Sr4Pt [No. 10] by DFT (r2SCAN) → DOS within ~0.4 eV of EF 0.759 states/eV per atom
SnPb3O6 [No. 146] by DFT (r2SCAN) → calculated bandgap energy 1.99 eV
ordered InP0.8As0.2 [No. 44] by r²SCAN+D3(BJ) → volume per atom 25.9 Å³ per atom
Mg2CdZnSeS3 [Cm] by HISS → calculated bandgap energy 3.28 eV
WSnS2Se2 [No. 187] by DFT (LDA) (remark: without LO-TO splitting) → ω_max(Γ) 414 cm^-1
AuCuIn2Te4 [I-4] by DFT (PBEsol) → lowest q = 0 optical phonon frequency ν_opt (minus sign if imaginary) 32.91 cm^-1
Sn5Pb3Si2 [No. 8] by PET-MAD-S 1.6 (machine-learned potential) → bulk modulus B 43 GPa
InGa3TeSeS2 [No. 8] by PET-OMat-S+D3(BJ) (machine-learned potential) → E_form -0.51 eV/atom
Cs5AgO2Te [No. 123] by DFT (PBEsol) (remark: doubtful) → εs 11.1
ordered Sn0.125Ge0.25Si0.625 [No. 25], -3.6% biaxial strain in (100), no Poisson relaxation by OFR2 → energy relative to the unstrained structure 42.09 meV atom⁻¹, average in-plane stress (tensile positive) -8.439 GPa
CdZnSSe [R3m] by hybrid DFT (HSE06) → calculated bandgap energy 2.20 eV [measured: Cd0.5Zn0.5S0.5Se0.5 (wurtzite, P63mc): band gap 2.43 eV (film, 300 K, optical transmission)]
Cd5ZnTe4Se2 [Cm] by PET-OMat-S (machine-learned potential) → E_form -0.51 eV/atom
Ti2InO [No. 194] by MACE-MPA-0 (machine-learned potential) → volume per atom 14.5 Å³ per atom
AlTe [R3m] by r²SCAN+D3(BJ) → calculated bandgap energy 1.16 eV
BaIrAsO6 [No. 149] by r²SCAN+rVV10 → volume per atom 14.3 Å³ per atom
TiSe2 (titanium diselenide) [No. 166] by DFT (LDA) → DOS within ~0.2 eV of EF 0.317 states/eV per atom, ⟨vF⟩ 3.692 10⁵ m/s
MgBeGe2As4 [No. 82] by PBEsol+D3 → E_form -0.17 eV/atom
Al3PAsSb [No. 20] by PET-OMAD-S (machine-learned potential) → bulk modulus B 65 GPa
RbCsAg3AuSb2 [No. 8] by hybrid DFT (HSE06) → lowest q = 0 optical phonon frequency ν_opt (minus sign if imaginary) 24.17 cm^-1
Ba2CaSbBr2Cl [No. 123] by DFT (r2SCAN) → volume per atom 40.3 Å³ per atom
Ag2H6N2IBr [Pm] by MACE-MPA-0 (machine-learned potential) → volume per atom 18.1 Å³ per atom
NaAlO2 [I-42d] by hybrid DFT (HSE06) → lowest q = 0 optical phonon frequency ν_opt (minus sign if imaginary) 143.3 cm^-1
MnFe2Co3 [No. 123], -1.2% biaxial strain parallel to (110) by r²SCAN+rVV10 → net magnetic moment μ 2.33 Bohr magnetons per atom
Ti2MoAl [No. 131] by hybrid DFT (HSE06) → calculated bandgap energy 0.00 eV
GaAl4PAs4 [No. 44], 3 GPa by DFT (PBEsol) → volume per atom 21.5 Å³ per atom
MnGe (manganese monogermanide) [No. 191], at the lattice parameters of MnSn by HISS → lowest q = 0 optical phonon frequency ν_opt (minus sign if imaginary) 51.52 cm^-1
Pb3Se2Te [P21/m] by MACE-MPA-0 (machine-learned potential) → volume per atom 31.9 Å³ per atom
Na2CdSiSe4 [No. 82] by r²SCAN-L → electron effective mass 0.27 m_e
Cd2Cu [No. 123] by MACE-MPA-0 (machine-learned potential) → bulk modulus B 59 GPa
FeO [Cmcm] by DFT (LDA) → DOS within ~0.4 eV of EF 0.827 states/eV per atom, largest atomic spin magnetic moment 3.222 Bohr magnetons [measured: FeO (Fm-3m): ordered moment 4.03 μB (for Fe, for the composition Fe₀.₉₉O, at 8 K, by neutron diffraction, on a powder)]
ZrHf2Ru [No. 99] by DFT (PBEsol) → electrical resistivity at 300 K 32.2 μΩ·cm
Ti3MoAl4 [No. 5] by DFT (PBEsol) (remark: without LO-TO splitting) → ω_max(Γ) 400 cm^-1